Computed values

We ran PBE+D3(BJ) on HfS4Zr in C2/m (+0.5% biaxial strain in the (100) plane) (remark: doubtful) and found that its CBM effective mass is 0.60 mₑ. We ran PBE+D3(BJ) on Pt2S7SeSn2 in P3m1 (-1.5% biaxial strain in the (0001) plane) and found that its CBM effective mass is 0.40 mₑ. We ran PBEsol on CdO3Sn in C2/m and found that its CBM effective mass is 0.12 mₑ. We ran PBE on K3NbO9Ta2 in P4/mmm (+4.5% shear strain between [100] and [001]) and found that its CBM effective mass is 0.39 mₑ. When MoS4W in P-3m1 is calculated with PBE, the CBM effective mass is 0.65 mₑ. When ClKO3 in R3m is calculated with r2SCAN, the CBM effective mass is 1.41 mₑ. When cubic CsTlCl3 in Fm-3m (+3% uniaxial strain along [111], other dimensions held) is calculated with LDA, the CBM effective mass is 0.20 mₑ. When H2O3Te in P1 (at 10 GPa) is calculated with PBEsol, the CBM effective mass is 0.68 mₑ. When CdS2Zn in P3m1 (-0.5% biaxial strain in the (0001) plane) is calculated with mBJ, the CBM effective mass is 0.27 mₑ. We ran GLLB-SC on BaHf2O6Sn in Pmm2 and found that its CBM effective mass is 0.87 mₑ. We ran r2SCAN on rocksalt BaSe (at 0.5 GPa) and found that its CBM effective mass is 0.40 mₑ. We ran PBEsol on hexagonal Na3Sb in P63/mmc and found that its CBM effective mass is 0.07 mₑ. We ran LDA on ZnSnO3 in C2/m and found that its CBM effective mass is 0.21 mₑ. We ran PBEsol on Si2Sr in Pnma and found that its CBM effective mass is 0.34 mₑ. We ran rSCAN on AlGaO6Sc2 in Cm and found that its CBM effective mass is 0.60 mₑ. When anatase TiO2 in I41/amd (+1% biaxial strain in the (110) plane) is calculated with GFN1-xTB (tight binding) (remark: doubtful), the CBM effective mass is 1.07 mₑ. In experiments on unstrained TiO2 (anatase, I41/amd), the electron mass is 1 m_e (smallest effective mass, slightly oxygen-deficient). When Sr2ZnP2 in Ibam is calculated with PBE, the CBM effective mass is 0.64 mₑ. When WZ InP is calculated with LDA, the CBM effective mass is 0.06 mₑ. In experiments on InP (P63mc), the electron mass is 0.078 m_e (nanostructure, along c, magneto-photoluminescence up to 29 T). We ran PBE on PbS2Zn in R-3m (remark: doubtful: the gap is so narrow that the bands may be inverted) and found that its CBM effective mass is 0.21 mₑ. We ran LDA on CdHgS3Zn in Imm2 (+2.25% shear strain between [001] and [100]) and found that its CBM effective mass is 0.08 mₑ. We ran PBE on monoclinic Mo2O8Zr in C2/c (-1.5% biaxial strain in the (010) plane) and found that its CBM effective mass is 1.75 mₑ. When Al5As3GaP3 in P3m1 (-2% biaxial strain in the (0001) plane) is calculated with PBEsol, the CBM effective mass is 0.32 mₑ. When Al3Ga3In2N8 in Pm is calculated with rSCAN, the CBM effective mass is 0.21 mₑ. We ran PBE on HfMg2O6Si in R3 and found that its CBM effective mass is 0.54 mₑ.